ordered ZnSe0.75Te0.25 (P3m1, #156) was studied in r2SCAN meta-GGA, where its lowest optical phonon at the zone centre (negative if imaginary) equals 38.52 cm⁻¹, its mean lattice thermal conductivity at 300 K equals 11.35 W/(m K), its lattice thermal conductivity across the c axis at 300 K equals 12.15 W/(m K), its lattice thermal conductivity along the c axis at 300 K equals 9.736 W/(m K) and its mean lattice thermal conductivity at 300 K with a single isotope of each element equals 11.91 W/(m K).
Within PBEsol on HSE06 bands with spin–orbit coupling, sodium aluminum telluride (NaAlTe2) (R-3m, #166) is found to have an electron mobility at 300 K (mean over directions) of 143.2 cm²/(V s), an electron mobility at 300 K (in the basal plane) of 169.2 cm²/(V s), an electron mobility at 300 K (along c) of 91.09 cm²/(V s), a hole mobility at 300 K (mean over directions) of 23.87 cm²/(V s), a hole mobility at 300 K (in the basal plane) of 33.65 cm²/(V s) and a hole mobility at 300 K (along c) of 4.320 cm²/(V s).
Within HSE06 hybrid DFT, YCuSeTe (R-3m, #166) (on the lattice of LaCuSeTe) is found to have a theoretical smallest direct gap of 1.867 eV.
La4Y2O9 (P-3m1) was studied in GGA-PBEsol, where its theoretical band gap equals 3.78 eV.
Experiment gives unstrained Cu2ZnSnS4 (I-4) a thermal conductivity of 5.1 W/(m K) (single crystal, 295 K, 3-omega method). Within PET-OMat-S (machine-learned potential), kesterite-type Cu2ZnSnS4 (+1.2% biaxial strain in the (001) plane) is found to have a mean lattice thermal conductivity at 300 K of 6.657 W/(m K), a lattice thermal conductivity across the c axis at 300 K of 6.772 W/(m K), a lattice thermal conductivity along the c axis at 300 K of 6.426 W/(m K) and a mean lattice thermal conductivity at 300 K with a single isotope of each element of 6.710 W/(m K).
the W-Ta compound W3Ta (R-3m, #166) was studied in r2SCAN meta-GGA, where its formation energy equals -0.09 eV per atom.
Within HSE06 hybrid DFT, CoSb2-type IrN2 is found to have a theoretical smallest direct gap of 1.844 eV.
ScHfZr3 (Cm) (+1.6% biaxial strain in the (001) plane) was studied in GGA-PBEsol, where its theoretical band gap equals 0.00 eV.